Ba5CaMg4 (P4/mmm), (110) surface, 12.2 Å film by AM05 => calculated band gap 0.0 eV
SrCa5S6 (C2/m), (010) surface, 18.1 Å thick film by r²SCAN => calculated band gap 2.3 eV
CaAg4Zn2 (I4/mmm), (101) surface, 12.5 Å film by PBEsol => calculated band gap 0.0 eV
LaIrIn2 (Cmcm), (010) surface, 15.3 Å thick film by BEEF-vdW => calculated band gap 0.0 eV
Co5GaBC (Imm2) by PBEsol+DMFT => calculated band gap 0.0 eV
CrRh2 (P6_3/mmc), (0001) surface, 6.4 Å thick film by HSE06 => calculated band gap 0.0 eV
Ru2Pt2NiAl5 (P4/mmm), (110) surface, 4.3 Å thick film by optPBE-vdW => calculated band gap 0.0 eV
KTl2Br3 (Immm), (010) surface, 16.4 Å thick film by HSE06 => calculated band gap 3.9 eV
Li2ZnSi (P6_3/mmc), (0001) surface, 16.3 Å thick film by LDA => calculated band gap 0.0 eV
CuMnBiSe3 (P21/m), (010) surface, 7.8 Å film by HISS (remark: not the ground state) => calculated band gap 1.9 eV
Hf2MnIr (P4/mmm), (110) surface, 9.0 Å thick film by HSE06 => calculated band gap 0.0 eV
SrYSe2F (P4/nmm), (100) surface, 6.1 Å thick film by HSE06 => calculated band gap 0.3 eV
CaSn2O3 (Pnma) by HISS => calculated band gap 2.5 eV
CdSnGe2O6 (C2/c), (001) surface, 7.9 Å thick film by HISS => calculated band gap 2.8 eV
Rb2GeBr2I2 (I4/mmm), (001) surface, 9.1 Å thick film by HSE06 => calculated band gap 1.8 eV
MgScPt (Pnma), (001) surface, 16.5 Å thick film by HISS => calculated band gap 0.0 eV
Nb10CuRh (C2/m) by HSE06 => calculated band gap 0.0 eV
LaLuO3 (P3m1), (11-20) surface, 5.6 Å thick film by r²SCAN => calculated band gap 3.0 eV; vs measured: LaLuO3 (Pnma): optical gap = 5.6 eV (at an unstated temperature, on a single crystal)
CsCaMnCl6 (C2) by r2SCAN+rVV10 => calculated band gap 0.9 eV
Bi2CuO4 (I4/mmm), (100) surface, 3.9 Å thick film by HISS => calculated band gap 0.0 eV; vs measured: bulk Bi2CuO4 (P4/ncc): band gap = 1.75 eV
Cd3Zn2Se3TeS (Cm) by revPBE0 => calculated band gap 2.0 eV
TlTaF6 (Fm-3m), (110) surface, 10.0 Å thick film by HSE06 => calculated band gap 5.9 eV
CrIr3 (Pmmn) by HSE06 => calculated band gap 0.0 eV
ordered In0.5Ga0.5N, (100)-cut slab, thickness ≈ 8 Å, indexed as {11-20} in the underlying hexagonal cell, Sc substituted for the outermost In by HSE06 => calculated band gap 2.3 eV
Y4HfN5 (I4/m) by HSE06 => calculated band gap 0.0 eV
TaRhCoZn (I-4m2), (100) surface, 6.0 Å thick film by r²SCAN => calculated band gap 0.0 eV
Sc4SnGeS2 (P2/m) by TM => calculated band gap 0.0 eV
Nb5Ga3, (101)-cut slab, approximately 11 Å thick, with Ta on the outermost Nb sites by HSE06 => calculated band gap 0.0 eV
FeNi3Ga12 (Amm2) by HSE06 => calculated band gap 0.0 eV
Sr2ZnGeN (P2_1/m) by HISS => calculated band gap 0.0 eV
ordered Sc0.5Ga0.5N (R-3m), (10-10) surface, 3.6 Å thick film by HSE06 => calculated band gap 1.7 eV
Rh2S3 (Pbcn), (010) surface, 8.9 Å thick film by HISS => calculated band gap 0.9 eV; vs measured: bulk Rh2S3 (orthorhombic, Pbcn): band gap = 0.8 eV (thermal gap)